DFT results

When tetragonal La2ScInO [P4/mmm] is calculated with DFT-r2SCAN, the ΔHf is -1.55 eV/atom.
When AgLaF4 [P4/mmm] is calculated with DFT (LDA), the bulk elastic modulus is 89 GPa.
When α-zinc dichloride is calculated with DFT-HSE06, the calculated band gap Eg is 5.75 eV.
We ran DFT-HSE06 on cubic Tl2LiYI6 [Fm-3m] (remark: without LO-TO splitting) and found that its highest optical phonon frequency at Γ is 199 1/cm.
We ran DFT-r2SCAN on rhombohedral CaMnSi2O6 [R-3] and found that its lowest optical phonon frequency at Γ (imaginary shown as negative) is 144.2 1/cm.
When WIn2PO8 [Cmmm] is calculated with DFT (LDA), the mean density of states in a window of roughly ±0.4 eV centred on EF is 0.203 states/eV per atom.
When Pb4CdS3Se2 [I4mm] is calculated with DFT-r2SCAN, the mean atomic volume is 26.7 Å3/atom.
We ran vdW-DF-C09 on monoclinic NaLi2Lu3S6 [C2/m] and found that its ΔHf is -2.08 eV/atom.
In experiments on unstrained BaTiO3 (P4mm), the smallest direct gap is 3.05 eV (298 K, optical absorption). We ran AM05+U on BaTiO3 [Amm2] (+1.12% shear strain between [100] and [001]) and found that its calculated lowest direct bandgap is 3.213 eV.
When tetragonal V4CrFe [P4/mmm] (+2% biaxial strain in the (001) plane) is calculated with DFT (LDA), the mean density of states in a window of roughly ±0.2 eV centred on EF is 0.689 states/eV per atom, the strain energy is 12.93 meV per atom and the mean in-plane normal stress in the tension-positive convention is 8.894 GPa.
In the lab, Sc2Sb (P4/nmm) shows a = 4.205, c = 7.79 Å (Cu2Sb type). When Sc2Sb [P4/nmm] is calculated with DFT-r2SCAN, the a-axis lattice constant is 4.218 Å, the c lattice constant is 7.811 Å, the mass per unit volume is 5.059 g/cm^3, the nearest-neighbor distance averaged over all atoms is 2.953 Å and the mean Sc–neighbor distance (5 nearest neighbors) is 3.000 Å.
When Sc3Zn2Ga [P-3m1] (-1.6% biaxial strain in the (0001) plane) is calculated with DFT-PBEsol, the mean atomic volume is 17.6 Å3/atom.
When hexagonal calcium zinc oxysulfide [P6_3mc] is calculated with DFT-HSE06, the mean atomic volume is 17.5 Å3/atom.
When triclinic Sr4SnSi2GeO12 [P1] is calculated with DFT-PBEsol, the ΔHf is -2.63 eV/atom.
When monoclinic B4As3P [Cm] is calculated with optB86b-vdW, the mean atomic volume is 13.3 Å3/atom.
We ran DFT-PBEsol on AlPSe4 [I-4] and found that its static εr is 10.0.
When cubic Ca3GaO [Pm-3m] (+1.6% biaxial strain in the (001) plane) is calculated with DFT-r2SCAN (remark: doubtful), the lowest optical phonon frequency at Γ (imaginary shown as negative) is 103.0 1/cm.
We ran DFT-PBEsol on tetragonal BeMgZn2S4 [P-42m] (-1% biaxial strain in the (100) plane) (remark: without LO-TO splitting) and found that its highest optical phonon frequency at Γ is 508 1/cm.
Experiment gives ZrAl3 (I4/mmm) a volume of 17.26 Å³/atom (diffraction). We ran HISS on L12 ZrAl3 [Pm-3m] and found that its mean atomic volume is 16.9 Å3/atom.
When trigonal GaB2P2Sb [P3m1] is calculated with SevenNet-l3i5 (machine-learned potential), the mean atomic volume is 16.4 Å3/atom.
We ran r2SCAN+rVV10+SOC on triclinic LuO2 [P-1] and found that its mean density of states in a window of roughly ±0.2 eV centred on EF is 0.562 states/eV per atom.
We ran DFT (LDA) on hexagonal Y2Au2Te [P-6m2] and found that its mean atomic volume is 25.1 Å3/atom.
We ran DFT-PBEsol on CoNi2Ag [R-3m] and found that its aggregate compressional wave velocity VP is 5.382 km/s, its transverse sound velocity vt of the polycrystalline aggregate is 2.723 km/s and its elastic-constant Debye temperature TD is 396.0 K.
We ran DFT-r2SCAN on monoclinic potassium carbodiimide [C2/m] and found that its ΔHf is -0.65 eV/atom.